{"compound": "α-NaVO3", "system": "+1% (001) biaxial strain", "method": "PET-MAD-S 1.6 (machine-learned potential)", "volume [Å³ per atom]": 14.0, "experimental value": "unstrained NaVO3 (Cc): volume 13.74 Å³/atom (diffraction)"}
{"compound": "Ba2ZrNbO6", "space_group": "P4/mmm, no. 123", "method": "PBEsol", "volume [Å³ per atom]": 14.1}
{"compound": "CsHgAs3O6", "space_group": "R3, no. 146", "method": "r²SCAN", "mass per unit volume [g/cm³]": 4.920, "average nearest-neighbor distance [Å]": 1.905, "c [Å]": 7.964}
{"compound": "GaBP2", "space_group": "P-4m2", "method": "PBEsol", "volume [Å³ per atom]": 15.4}
{"compound": "ScAl2B2N5", "space_group": "R3m, no. 160", "method": "LDA", "remark": "doubtful: it includes the strain energy of another functional's geometry", "formation enthalpy [eV per atom]": -1.29}
{"compound": "B2 RhAl", "method": "AM05", "electronic density of states near the Fermi level (within about 0.2 eV) [states/eV per atom]": 0.277}
{"compound": "LuSc3Ga2Al2O12", "space_group": "R3, no. 146", "system": "under uniaxial strain of +1.2% in the [0001] direction", "method": "PBE", "average Poisson strain [%]": -0.216}
{"compound": "Ta4CoAl7", "space_group": "Imm2, no. 44", "method": "PBE", "mass per unit volume [g/cm³]": 8.524, "average nearest-neighbor distance [Å]": 2.718, "unit-cell parameter a [Å]": 3.898, "cell parameter along the b axis [Å]": 3.963, "c [Å]": 24.51, "average of the 12 shortest interatomic distances from the Ta site [Å]": 2.826}
{"compound": "Sc3Al5N8", "space_group": "Pm, no. 6", "method": "HSE06", "calculated energy gap [eV]": 4.58}
{"compound": "TiHfCN", "space_group": "P4/mmm, no. 123", "system": "under uniaxial strain of -1.6% in the [001] direction", "method": "PET-OMAD-S (machine-learned potential)", "strain energy [meV atom⁻¹]": 5.130, "uniaxial stress σ (positive in tension) [GPa]": -9.835}
{"compound": "Al2O3", "space_group": "R-3, no. 148", "method": "PBEsol", "calculated minimum direct band gap [eV]": 5.584, "experimental value": "Al2O3 (sapphire, R-3c): band gap 9.0 eV (300 K)"}
{"compound": "La3FeO6", "space_group": "P3m1, no. 156", "method": "SevenNet-l3i5 (machine-learned potential)", "volume [Å³ per atom]": 15.1}
{"compound": "PbFCl-type LaOI", "method": "PW91", "remark": "doubtful", "hole effective mass mh* harmonically averaged over directions [m_e]": 0.774}
{"compound": "L12 Pt3Al", "system": "lattice parameters set to Pt3In values", "method": "CHGNet 0.3.0 (machine-learned potential)", "vL (polycrystal) [km/s]": 3.098, "aggregate shear-wave velocity VS [km/s]": 0.684, "Debye temperature from elastic constants [K]": 91.21}
{"compound": "WHfSi2", "space_group": "Pmc21, no. 26", "method": "SevenNet-0 (machine-learned potential)", "formation enthalpy [eV per atom]": -0.50}
{"compound": "cubic ReO3", "space_group": "Pm-3m", "system": "+1.5% biaxial strain in the (110) plane, other dimensions held", "method": "WC", "remark": "without LO-TO splitting", "highest phonon wavenumber at q = 0 (without LO–TO splitting) [1/cm]": 693}